How well do first-principles methods describe Si2C3H6Cl4 (P-1)?

### Volume
| source | value | notes |
|---|---|---|
| r2SCAN+rVV10 | 15.35 Å³/atom | calculated |
| experiment | 15.90 Å³/atom | 293 K, diffraction |